DFT results

When inverse spinel Fe3O4 (ε_biax = +1.6% in the (001) plane) is calculated with DFT (PBEsol), the volume is 10.2 Å³ per atom. Experimentally, unstrained Fe3O4 (Fd-3m) has a volume of 10.56 Å³/atom (diffraction).
We ran MACE-MPA-0 (machine-learned potential) on TiSi2O6 in C2 (-2.4% strain applied along the [010] axis) and found that its volume is 14.9 Å³ per atom.
When Sc5GaN6 in Amm2 (ε_biax = -1.5% in the (001) plane) is calculated with PET-OMAD-S (machine-learned potential), the volume is 12.6 Å³ per atom.
We ran DFT (PBEsol) on CuBaF4 in Cmc2_1 (-1% strain applied along the [100] axis) and found that its volume is 14.1 Å³ per atom. As measured, unstrained CuBaF4 (Cmc21) has a volume of 14.46 Å³/atom (diffraction).
When SnPdAg2 in Pm (ε_biax = -1.5% in the (100) plane) is calculated with DFT (PBE), the volume is 18.2 Å³ per atom.
When LiCa2Mg in Fm-3m (-0.5% biaxial strain in the (001) plane) is calculated with DFT (PBE), the volume is 31.3 Å³ per atom.
We ran MACE-MPA-0 (machine-learned potential) on WTa3C4 in P-1 (C2/m site ordering, fraction of unlike pairs = 42%) and found that its volume is 11.0 Å³ per atom.
When thiospinel Cr2MgS4 (at 5 GPa) is calculated with SevenNet-0 (machine-learned potential), the volume is 17.9 Å³ per atom.